When Cs$_2$Li$_2$SnO$_4$ (C2/m, monoclinic) (constrained to the Rb$_2$Li$_2$SnO$_4$ lattice) is calculated with DD-r²SCANH, the calculated band gap is 6.19 eV. We ran HISS on TaWSe$_3$Te (P3m1, trigonal) (applied [0001]–[1$\bar{1}$00] shear of +3%) and found that its calculated band gap is 0.00 eV. When Al$_2$Te$_3$ (Cc, monoclinic) is calculated with HSE06, the calculated band gap is 2.17 eV. Experimentally, Al2Te3 (phase not stated) has a band gap of 2.5 eV. When InAl$_3$AsSb$_3$ (Cm, monoclinic) (3 GPa) is calculated with PBE0-1/3, the calculated band gap is 2.16 eV. We ran SCAN+rVV10 on HfTiS$_4$ (P$\bar{3}$m1, trigonal) and found that its calculated band gap is 0.59 eV. When W$_2$MoS$_6$ (Cm, monoclinic) ((001) biaxial strain, ε = -1.2%) is calculated with vdW-DF-C09, the calculated band gap is 0.90 eV. When Au$_2$CuAl (Cmmm, orthorhombic) is calculated with HSE06, the calculated band gap is 0.00 eV. We ran PBEsol+SOC on VFe$_2$Ni (R$\bar{3}$m, rhombohedral) and found that its calculated band gap is 0.00 eV. We ran HSE06 on Zr$_5$Mo$_2$ (I4/mmm, tetragonal) and found that its calculated band gap is 0.00 eV. We ran sX-LDA on MgCN$_2$ (R$\bar{3}$m, rhombohedral) (-0.8% axial strain in the [11$\bar{2}$0] direction) and found that its calculated band gap is 4.64 eV. We ran HSE06 on K2NaLuF6 (I4/m) and found that its calculated band gap is 8.46 eV. When BaSr$_3$Ti$_4$O$_{12}$ (P4/mmm, tetragonal) is calculated with HSE12s, the calculated band gap is 3.53 eV. Experiment gives Ba0.25Sr0.75TiO3 (alloy, Pm-3m) a band gap of 3.4 eV (film, UV-vis spectrophotometry). We ran HSE06 on Nb$_2$AlN (R$\bar{3}$m, rhombohedral) and found that its calculated band gap is 0.00 eV. When CsYIn$_2$I$_4$Br$_2$ (P1, triclinic) (-1% axial strain in the [001] direction) is calculated with r²SCAN0, the calculated band gap is 3.86 eV. When BeCd$_3$Se$_2$Te$_2$ (C2, monoclinic) is calculated with HISS, the calculated band gap is 2.33 eV. When HfZrSb (C2/c, monoclinic) is calculated with LDA, the calculated band gap is 0.00 eV.